r2SCAN+rVV10 predicts that CrS2 [#160] has a highest phonon frequency of 464 cm-1, a mean phonon frequency of 286 cm-1, a Debye temperature of the mean phonon frequency of 549 K, a widest phonon gap of 6 cm-1, a zero point energy of 53.2 meV/atom and an isochoric specific heat at 298 K of 0.544 J/(g K). r2SCAN+U gives V2InO6 [#2] a highest phonon frequency of 909 cm-1, a highest longitudinal phonon frequency at gamma of 906 cm-1, a mean phonon frequency of 389 cm-1, a Debye temperature of the mean phonon frequency of 747 K, a widest phonon gap of 21 cm-1 and a zero point energy of 72.4 meV/atom. r2SCAN+U gives VCrLi2O4 [#12] a highest phonon frequency of 687 cm-1, a highest longitudinal phonon frequency at gamma of 679 cm-1, a mean phonon frequency of 386 cm-1, a Debye temperature of the mean phonon frequency of 741 K, a widest phonon gap of 0 cm-1 and a zero point energy of 71.9 meV/atom. r2SCAN+rVV10 gives K2Te3 [Pnma] a highest phonon frequency of 166 cm-1, a highest longitudinal phonon frequency at gamma of 166 cm-1, a mean phonon frequency of 90 cm-1, a Debye temperature of the mean phonon frequency of 172 K, a widest phonon gap of 7 cm-1 and a zero point energy of 16.7 meV/atom. DFT-r2SCAN gives Ti4GeSi7 [I212121] a highest phonon frequency of 428 cm-1, a mean phonon frequency of 267 cm-1, a Debye temperature of the mean phonon frequency of 513 K, a widest phonon gap of 7 cm-1, a zero point energy of 49.7 meV/atom and an isochoric specific heat at 298 K of 0.562 J/(g K). DFT-r2SCAN gives L12 CuNi3 a highest phonon frequency of 302 cm-1, a mean phonon frequency of 204 cm-1, a Debye temperature of the mean phonon frequency of 391 K, a widest phonon gap of 0 cm-1, a zero point energy of 37.9 meV/atom and an isochoric specific heat at 298 K of 0.383 J/(g K). DFT-r2SCAN gives Sr2Ge3O8 [#12] a highest phonon frequency of 737 cm-1, a highest longitudinal phonon frequency at gamma of 737 cm-1, a mean phonon frequency of 374 cm-1, a Debye temperature of the mean phonon frequency of 718 K, a widest phonon gap of 0 cm-1 and a zero point energy of 69.6 meV/atom. DFT-r2SCAN gives cubic SrF2 [#225] a highest phonon frequency of 388 cm-1, a highest longitudinal phonon frequency at gamma of 388 cm-1, a mean phonon frequency of 217 cm-1, a Debye temperature of the mean phonon frequency of 416 K, a widest phonon gap of 9 cm-1 and a zero point energy of 40.3 meV/atom. Experimentally, SrF2 (Fm-3m) has a zone-centre LO phonon of 389 cm⁻¹ and a Debye temperature of 380 K (from elastic constants, ultrasonic elastic constants at low temperature). r2SCAN+U gives CaMoO3 [P21/c] a highest phonon frequency of 747 cm-1, a mean phonon frequency of 339 cm-1, a Debye temperature of the mean phonon frequency of 650 K, a widest phonon gap of 64 cm-1, a zero point energy of 63.0 meV/atom and an isochoric specific heat at 298 K of 0.534 J/(g K). r2SCAN+rVV10 gives CsTlBr4 [P212121] a highest phonon frequency of 210 cm-1, a highest longitudinal phonon frequency at gamma of 210 cm-1, a mean phonon frequency of 82 cm-1, a Debye temperature of the mean phonon frequency of 158 K, a widest phonon gap of 78 cm-1 and a zero point energy of 15.3 meV/atom. DFT-r2SCAN predicts that behoite (BeO2H2) has a highest phonon frequency of 3621 cm-1, a highest longitudinal phonon frequency at gamma of 3621 cm-1, a mean phonon frequency of 1021 cm-1, a Debye temperature of the mean phonon frequency of 1958 K, a widest phonon gap of 2273 cm-1 and a zero point energy of 189.9 meV/atom. DFT-r2SCAN predicts that WCa2SrN4 [#61] has a highest phonon frequency of 928 cm-1, a mean phonon frequency of 329 cm-1, a Debye temperature of the mean phonon frequency of 631 K, a widest phonon gap of 289 cm-1, a zero point energy of 61.1 meV/atom and an isochoric specific heat at 298 K of 0.388 J/(g K). DFT-r2SCAN predicts that BeCsPO4 [#62] (remark: has imaginary modes) has a highest phonon frequency of 1241 cm-1 and a highest longitudinal phonon frequency at gamma of 1241 cm-1. DFT-r2SCAN predicts that MgCu2GeSe4 [#121] has a highest phonon frequency of 305 cm-1, a highest longitudinal phonon frequency at gamma of 303 cm-1, a mean phonon frequency of 160 cm-1, a Debye temperature of the mean phonon frequency of 306 K, a widest phonon gap of 47 cm-1 and a zero point energy of 29.7 meV/atom. r2SCAN+rVV10 predicts that Ca3BaSe4 [#194] has a highest phonon frequency of 257 cm-1, a highest longitudinal phonon frequency at gamma of 257 cm-1, a mean phonon frequency of 140 cm-1, a Debye temperature of the mean phonon frequency of 268 K, a widest phonon gap of 0 cm-1 and a zero point energy of 26.0 meV/atom. DFT-r2SCAN predicts that MoWBa2O8 [#82] has a highest phonon frequency of 940 cm-1, a mean phonon frequency of 341 cm-1, a Debye temperature of the mean phonon frequency of 655 K, a widest phonon gap of 410 cm-1, a zero point energy of 63.5 meV/atom and an isochoric specific heat at 298 K of 0.339 J/(g K).